[r2SCAN] cubic Li3TlTe3 (space group Pm-3m): formation energy = -0.61 eV atom⁻¹
[HSE06@PBE] r-BN (space group R3m), sheet, 1 layer: calculated band gap E_g = 5.65 eV [lab value: BN (R3m): optical gap 6.15 eV (film, 1 layer, 4 K, deep-UV reflectance contrast)]
[SCAN] rhombohedral PdNiSi4 (space group R-3m), neutral Pd(Ni), calculated in a cell of 24 atoms: density of states N(E) averaged over approximately E_F ± 0.4 eV = 0.288 states/eV per atom
[PBEsol] Zr4CN3 (space group Pm-3m): volume per atom = 12.0 Å3/atom
[PBEsol] TaN (space group P63/mmc), O substituting for N, 1 in 18: density of states N(E) averaged over approximately E_F ± 0.4 eV = 0.118 states/eV per atom
[PBEsol] monoclinic NiCoB2 (space group P21/m), (001) slab, 16.0-Å-thick slab: γ_surf = 2.59 J/m²
[MACE-MPA-0 (machine-learned potential)] orthorhombic TiNbGe4 (space group F222): formation energy = -0.41 eV atom⁻¹
[PET-MAD-S 1.6 (machine-learned potential)] 1T-TaSe2 (space group P-3m1), In substituting for Ta, under -3% of biaxial strain in the (0001) plane, 1 in 9 (remark: doubtful: it includes the strain energy of another functional's geometry): substitution energy E_sub = 2.70 eV
[LDA] rhombohedral AlIr (space group R-3m), (11-20) slab, 5.6-Å-thick slab (remark: doubtful): density of states N(E) averaged over approximately E_F ± 0.2 eV = 0.898 states/eV per atom
[PBE+D3(BJ)] 1T'-TaTe2 (space group C2/m): unit-cell parameter a = 14.49 Å, cell parameter along the b axis = 3.605 Å, lattice constant c = 9.250 Å [lab value: a = 14.76, b = 3.63, c = 9.32 Å (X-ray diffraction at room temperature, on the paper's own axes)]
[PBE+D3(BJ)] tetragonal LaOBiS2, two-dimensional (2D) nanosheet, thickness of 2 layers: mean nearest-neighbor separation = 2.515 Å, z_max − z_min of the atomic positions = 24.84 Å, mean interlayer d-spacing = 13.92 Å
[PBE] LiBeP (space group P4/nmm): volume per atom = 13.0 Å3/atom [lab value: volume 13.15 Å³/atom (diffraction)]
[LDA] monoclinic Sn2Ge2Se3Te (space group Pm): volume per atom = 24.9 Å3/atom
[PBEsol] Ag, (001) slab, 8.3-Å-thick slab: work function = 4.30 eV [lab value: work function 4.64 eV (fcc, single crystal, (001) face)]
[r2SCAN] cubic NaI (space group Fm-3m): calculated band gap E_g = 4.45 eV [lab value: band gap 5.9 eV (300 K, Tl-activated scintillator)]
[r2SCAN] dolomite-type MgB2SnO6, Si(B), 12.5% Si doping: unit-cell parameter a = 4.763 Å, lattice constant c = 15.01 Å, mean dopant-site bond length (CN = 3) = 1.614 Å, relative variation of the volume per atom = 2.628 %